DFT results

Q: What does r2SCAN+rVV10 give for the (001) facet of CsPbBr₃ (Pnma)?
A: The surface energy is 0.24 J/m².

When CePdAl (P-62m) is measured, the band gap is 0 eV (a metal, no gap).
Q: What does DFT (r2SCAN) give for CePdAl (P-62m)?
A: The calculated energy band gap is 0.00 eV.

Q: What does DFT (r2SCAN) give for the V_S× defect in olivine-type Ca₂GeS₄?
A: The change in total cell magnetization due to one vacancy is 0.00 μ_B.

Q: What does r2SCAN+U give for Ba₅Co₄MnO₁₄ (P2₁) (remark: the magnetic order is undecided)?
A: The magnetization M is 0.29 μB per atom.